First-principles data

Pt-Ni compound PtNi (Pmmn)
functional: PBEsol
density of states within about 0.2 eV of the Fermi level: 1.523 states/eV per atom
spin polarisation near the Fermi level: -56.04 %
largest spin moment on one atom: 0.733 μB
Drude plasma energy (mean over directions): 6.094 eV
resistivity times mean free path, ρλ (mean over directions): 5.822 10⁻¹⁶ Ω m²
measured: Ni0.5Pt0.5 (alloy, Fm-3m): ordered moment 0.28 μB (for Ni, magnetic diffuse neutron scattering)

ThCu2H2 (P6/mmm)
functional: LDA
formation energy: -0.4 eV/atom